DFT results

Tl₂TeO₆ (P312)
functional: r2SCAN meta-GGA
V/N: 13 Å³/atom

RaBaSiS4 (Pnma)
functional: r2SCAN+rVV10
V/N: 27 Å³/atom

Rh₆Cd₂B (Fm3̄m)
functional: r2SCAN meta-GGA
V/N: 14 Å³/atom

TlMoCl₄ (C2/m)
functional: HSE06 hybrid DFT
V/N: 29 Å³/atom

Ba₅Sr₂Pd (I4/m)
functional: r2SCAN meta-GGA
V/N: 53 Å³/atom

Co3Au5Ga4 (P4/mmm)
functional: r2SCAN meta-GGA
V/N: 14 Å³/atom

Li2MoO4 (R-3)
functional: r2SCAN meta-GGA
V/N: 13 Å³/atom
expt.: volume = 13.49 Å³/atom (150 K, diffraction)

Li7Mn2Sn4O14 (C2)
functional: r2SCAN+U
V/N: 10 Å³/atom

Rb₅K₂Te₃ (Cmcm)
functional: r2SCAN+rVV10
V/N: 52 Å³/atom

Ca3Mn6NiAs6 (P1)
functional: r2SCAN+rVV10
V/N: 20 Å³/atom

Na2AgSb (F-43m)
functional: r2SCAN+rVV10
V/N: 22 Å³/atom
expt.: Na2AgSb (Cmcm): volume = 26.50 Å³/atom (diffraction)

Lu₂SnTe₄ (C2/m)
functional: r2SCAN+rVV10
V/N: 33 Å³/atom